We ran PBEsol on WC-type ZrSe and found that its atomic volume is 19.4 Å³/atom.

We ran r²SCAN on In2SSe2 in Imm2 and found that its electron effective mass m* is 0.17 m_0.

When Mg2Zn2S3Te in R3m (+1.5% biaxial strain in the (0001) plane, other dimensions held) is calculated with HSE06, the nearest-neighbor distance averaged over all atoms is 2.440 angstrom, the shortest Zn nearest-neighbour distance is 2.354 angstrom and the maximum distance from Zn to its first-shell neighbors is 2.465 angstrom.

When LiAgS in F-43m is calculated with AM05, the formation energy per atom is -0.63 eV/atom.

When AlLaCa2N in P4/mmm is calculated with HSE06, the incompressibility is 58 GPa.

When Ca3W2O9 in R-3m is calculated with SOGGA, the electron effective mass m* is 0.61 m_0.

We ran PBEsol on WTi2C2 in Cm and found that its atomic volume is 11.4 Å³/atom.

When Ni2TiSi2 in I4/mmm is calculated with HSE06 (remark: without LO-TO splitting), the highest optical phonon frequency at Γ is 559 cm⁻¹.

When ZrHf2GeO8 in I-4 is calculated with HSE06, the computed band gap is 6.01 eV.

When GeSe in R-3m ([1-100]–[11-20] shear strain: +1.2%) is calculated with r2SCAN+rVV10 (remark: without LO-TO splitting), the highest optical phonon frequency at Γ is 258 cm⁻¹. Experiment gives unstrained GeSe (gamma, hexagonal layered, P63mc) a highest zone-centre phonon of 269 cm⁻¹ (Raman spectroscopy).

When Pt2AgGa2 in P-3m1 is calculated with r2SCAN-L, the atomic volume is 17.5 Å³/atom.

We ran HSE06+BSE on ilmenite-type NbNaO3 ((0001) in-plane biaxial strain of -1%) and found that its Eb^exc of the direct-exciton ground state is 1.275 eV, its lowest optically allowed excitonic transition energy is 4.606 eV and its BSE refractive index at 589 nm is 2.116.

We ran LDA (VWN) on CdTe (+1.6% uniaxial strain parallel to [110]) and found that its computed direct gap Eg,dir is 0.348 eV. In experiments on unstrained CdTe (β, F-43m), the band gap is 1.44 eV (300 K).

When AuLuOS in Cmme is calculated with r²SCAN, the formation energy per atom is -2.08 eV/atom.

When AlInBSb3 in P3m1 is calculated with PBEsol (remark: without LO-TO splitting), the highest optical phonon frequency at Γ is 526 cm⁻¹.

We ran HSE06 on Ru3Ta in P6_3/mmc and found that its wavenumber of the lowest-lying optical phonon at the Brillouin zone centre (negative if imaginary) is 67.62 cm⁻¹.